| compound | space group | system | theory | remark | result | experiment |
|---|---|---|---|---|---|---|
| hafnium(IV) silicate (HfSiO4) | P-6m2 | -4.5% biaxial strain in the (0001) plane, other dimensions held | PBEsol | - | calculated minimum direct band gap 4.837 eV | - |
| ordered Cd0.5Zn0.5S0.5Se0.5 | P3m1 | -1% biaxial strain in the (0001) plane | PBE | - | lowest optical phonon frequency at Γ (imaginary shown as negative) 45.89 cm-1 | - |
| ordered Ba0.5Sr0.5MnO3 | P-6m2 | spins alternating (0001) planes | PBEsol+U | doubtful: it includes the strain energy of another functional's geometry | E − E_FM (FM-initialized reference) -121.5 meV per Mn atom | - |
| ordered In0.25Ga0.75As0.5Sb0.5 | P3m1 | +2.4% biaxial strain in the (0001) plane | PBE | - | V/N 29.5 Å³ per atom | - |
| Al2TaNbO8 | Cm | - | GW (G₀W₀@PBE) | - | calculated minimum direct band gap 5.919 eV | - |
| MoSi2-type Hf2Cu | - | +1.2% uniaxial strain along [001] | PET-MAD-S 1.6 (machine-learned potential) | - | V/N 18.4 Å³ per atom | unstrained Hf2Cu (I4/mmm): volume = 18.64 Å³/atom (diffraction) |
| boron nitride (BN) | P-6m2 | +2% biaxial strain in the (0001) plane | LDA | - | V/N 9.1 Å³ per atom | unstrained BN (F-43m): volume = 5.91 Å³/atom (diffraction) |
| CdSb | P4/mmm | - | optB88-vdW | doubtful | avg. Fermi velocity v_F 10.07 10⁵ m/s | - |
| NaF2 | - | 2D form | r2SCAN | - | electronic density of states near the Fermi level (within about 0.4 eV) 0.204 states/eV per atom | - |
| ZrSi5C6 | P3m1 | - | PBE | - | V/N 11.4 Å³ per atom | - |
| zinc-blende ZnS | F-43m | -1.6% uniaxial strain along [001] | GW (G₀W₀@PBE) | - | calculated minimum direct band gap 3.095 eV | unstrained ZnS (β, F-43m): band gap = 3.6 eV (0 K) |
| ZrTa3Si4 | Pm | +3.6% shear strain between [001] and [010] | PBEsol | - | mean nearest-neighbor separation 2.496 angstrom; shortest Zr–neighbor distance in the first coordination shell 2.616 angstrom; first-shell Zr bond distance (max.) 2.793 angstrom | - |
| In2GaAs3 | Cm | Cm order | AM05 | - | calculated band gap 0.00 eV | - |
| AuCrTe2 | P-3m1 | - | PBE | - | formation enthalpy -0.05 eV/atom | - |
| VTa3P4 | Pmm2 | - | PBE | - | electronic density of states near the Fermi level (within about 0.2 eV) 0.192 states/eV per atom | - |
| lanthanum zirconium oxide pyrochlore | - | +4.5% uniaxial strain along [001] | r2SCAN | - | hole effective mass (harmonic mean over directions) 0.830 m0; elastic strain energy 19.09 meV/atom; uniaxial stress (tension positive) 9.797 GPa | - |
| germanium(IV) selenide (GeSe2) | - | 2D form, +1.6% biaxial strain in its plane | r2SCAN | - | ionization potential 6.11 eV | - |
| GeSiO3 | Amm2 | - | r2SCAN | - | V/N 11.5 Å³ per atom | - |
| Co2PdPtCu4 | P4mm | +1.5% biaxial strain in the (001) plane | WC | - | electronic density of states near the Fermi level (within about 0.2 eV) 0.771 states/eV per atom; spin polarization near the Fermi level -55.02 %; maximum atom-resolved spin moment 1.903 Bohr magnetons | - |
| MgZn2O3 | Cm | - | rigid-ion Morse (force field) | - | V/N 11.8 Å³ per atom | - |
| α-MgH2 | P42/mnm | - | vdW-DF-C09 | - | V/N 10.2 Å³ per atom | volume = 10.27 Å³/atom (diffraction) |
| CoCuRh4O8 | F-43m | - | RPBE | doubtful | electronic density of states near the Fermi level (within about 0.4 eV) 0.403 states/eV per atom; spin polarization near the Fermi level -18.60 % | - |
| AgCdCoF6 | P-31c | - | PBE+U | - | calculated band gap on the k-point mesh, which may exceed the true gap (0 if below 0.1 eV) 0.00 eV | - |
| ZrTaGe2 | Pmmm | - | PBE | - | mass density 9.552 g/cm³; mean nearest-neighbor separation 2.714 angstrom; unit-cell parameter a 3.802 angstrom; lattice parameter b 3.875 angstrom; cell parameter along the c axis 4.926 angstrom; average nearest-neighbor distance at the 12-coordinate Ge site 2.986 angstrom | - |
| anti-Ruddlesden-Popper Ca4Sb2O | I4/mmm | - | SevenNet-l3i5 (machine-learned potential) | - | formation enthalpy -1.63 eV/atom | - |
| InAgO | Cmme | - | PBEsol | doubtful | unit-cell parameter a 6.670 angstrom; cell parameter along the c axis 3.732 angstrom; average nearest-neighbor distance at the 2-coordinate Ag site 2.098 angstrom | - |
| ordered WTe1.75S0.25 | Cm | - | PBE | doubtful: it includes the strain energy of another functional's geometry | formation enthalpy -0.15 eV/atom | - |
| Sc2Ge2Te5 | P-3m1 | +2% uniaxial strain along [1-100] | rev-vdW-DF2 | - | V/N 28.8 Å³ per atom | - |
| Mg2ScTaO6 | P4/mmm | - | SevenNet-l3i5 (machine-learned potential) | - | lowest optical phonon frequency at Γ (imaginary shown as negative) -244.4 cm-1 | - |
| Ag3CuBr4 | R-3m | on the lattice of Ag3CuCl4 | LDA | - | calculated band gap 0.16 eV | - |
| GeSb2STe3 | - | 2D form, -1.5% uniaxial strain in its plane, at right angles to a shortest lattice vector | PBEsol | - | calculated minimum direct band gap 0.471 eV | - |
| WSi | Cmmm | - | LAK | doubtful | avg. Fermi velocity v_F 8.777 10⁵ m/s | - |